DFT results

With DFT-r2SCAN, we obtain for HgTe (P3221) a volume of 32.7 Å³ per atom. Experiment gives HgTe (F-43m) a volume of 34.01 Å³/atom (diffraction). Calculations on Ba2CaWO6 (I4/m) (+2.4% biaxial strain in the (110) plane) with DFT-PBE yield a volume of 15.7 Å³ per atom. Experimentally, unstrained Ba2CaWO6 (I4/m) has a volume of 14.81 Å³/atom (diffraction). With DFT (LDA), we obtain for TiV (Cmmm) a volume of 14.0 Å³ per atom. Calculations on the niobium tungsten oxide NbWO4 (Cmmm) (+3.6% biaxial strain in the (001) plane) with DFT-PBEsol yield a volume of 11.9 Å³ per atom. With DFT-PBEsol, we obtain for Pb3BPO3 (P63/mmc) a volume of 17.8 Å³ per atom. With PET-OMAD-S (machine-learned potential), we obtain for Ge2SnN4 (R3m) a volume of 11.1 Å³ per atom. Calculations on SrYNi2O5 (P4/mmm) with PBE+U yield a volume of 12.4 Å³ per atom. With DFT-PBE, we obtain for zirconium titanate (I-4m2) a volume of 13.1 Å³ per atom. Calculations on the strontium zirconium titanium oxide Sr2ZrTiO6 (Amm2) with DFT-PBEsol yield a volume of 13.3 Å³ per atom. With PBE+U, we obtain for the Gd-Ru-In compound Gd2Ru4In17 (I-42m) a volume of 24.4 Å³ per atom. Calculations on rock-salt HfN (Fm-3m) with DFT-PBEsol yield a volume of 11.4 Å³ per atom. As measured, it has a volume of 11.53 Å³/atom (diffraction). Calculations on the tantalum niobium oxide Ta3NbO10 (Pm) (-1.2% biaxial strain in the (010) plane) with DFT-PBE yield a volume of 13.8 Å³ per atom.